First-principles data

With DFT-r2SCAN, we obtain for Mg₃In in I4/mmm an E_form of -0.10 eV per atom. Calculations on Li₃RhPd in R3̄m with DFT-r2SCAN yield an E_form of -0.25 eV per atom. With DFT-r2SCAN, we obtain for ZrCoSi in Pnma an E_form of -0.81 eV per atom. With r2SCAN+rVV10, we obtain for BaCu₂Ga in P6₃/mmc an E_form of -0.24 eV per atom. Calculations on SrUO₄ in R3̄m with DFT-r2SCAN yield an E_form of -3.45 eV per atom. In experiments on it, the formation enthalpy is -469.6 kcal/mol (α, 298 K, solution calorimetry). With DFT-r2SCAN, we obtain for LiRu2Sn in Fm-3m an E_form of 0.06 eV per atom. With HSE06+D3, we obtain for ZrSe3 in P21/m an E_form of -1.26 eV per atom. Calculations on NdNi₄B in P6/mmm with DFT-r2SCAN yield an E_form of -0.40 eV per atom. With DFT-r2SCAN, we obtain for Y₂PSe in R3̄m an E_form of -2.05 eV per atom. With DFT-PBEsol, we obtain for Ca₃BeTiN₄ in Pnna an E_form of -1.22 eV per atom. Calculations on Ca₃La₂Ge₃ in P6₃/mcm with DFT-r2SCAN yield an E_form of -0.79 eV per atom. Calculations on scheelite-type CsReO₄ with DFT-r2SCAN yield an E_form of -2.05 eV per atom. As measured, CsReO4 (Pnma) has a formation enthalpy of -1076 kJ/mol (298 K). With DFT-r2SCAN, we obtain for In₂TeBr in R3̄m an E_form of -0.47 eV per atom. With DFT-PBEsol, we obtain for Ag₃TiS₄ in P4̄3m an E_form of -0.49 eV per atom. Calculations on pyrite-type SiN₂ with DFT-r2SCAN yield an E_form of -0.63 eV per atom. Calculations on LuSe₃ in P4/nmm with r2SCAN+rVV10 yield an E_form of -1.27 eV per atom. With DFT-r2SCAN, we obtain for ordered Ba₀.₇₅Sr₀.₂₅O in P6₃/mmc an E_form of -2.75 eV per atom. With DFT-r2SCAN, we obtain for LaAuOTe in P4/nmm an E_form of -1.99 eV per atom. Calculations on La₄URu₂ in C2/c with DFT-r2SCAN yield an E_form of -0.29 eV per atom. Calculations on La₃Os₄Ge₁₆ in I4/mmm with DFT-r2SCAN yield an E_form of -0.23 eV per atom. With r2SCAN+rVV10, we obtain for CuGeP2 in P-4m2 an E_form of -0.10 eV per atom. Calculations on Hf₄ON₄ in I4/m with DFT-r2SCAN yield an E_form of -2.15 eV per atom. With r2SCAN+rVV10, we obtain for K₂NaPtGe₄ in Pmmn an E_form of -0.28 eV per atom. Calculations on BiClF2 in P-3m1 with r2SCAN+rVV10 yield an E_form of -2.11 eV per atom. Calculations on NiMn₄S₅ in I4/m with r2SCAN+rVV10 yield an E_form of -0.96 eV per atom. Calculations on TlHS in Pnma with vdW-DF-cx yield an E_form of -0.23 eV per atom. With r2SCAN+D4, we obtain for GaTeI in Pnnm an E_form of -0.49 eV per atom. Calculations on double perovskite Ba₂CaMoO₆ with DFT-r2SCAN yield an E_form of -2.95 eV per atom. Calculations on Pb2HgBr6 in P-31m with optB86b-vdW yield an E_form of -0.69 eV per atom. Calculations on CsLiMoO₄ in F4̄3m with DFT-r2SCAN yield an E_form of -2.32 eV per atom. With r2SCAN+D4, we obtain for HfNbHS₄ in P6₃/mmc an E_form of -1.30 eV per atom. With DFT-r2SCAN, we obtain for TbPO4 in I41/amd an E_form of -3.31 eV per atom. In the lab, it shows a formation enthalpy of -1969 kJ/mol (powder, 298.15 K, oxide-melt solution calorimetry).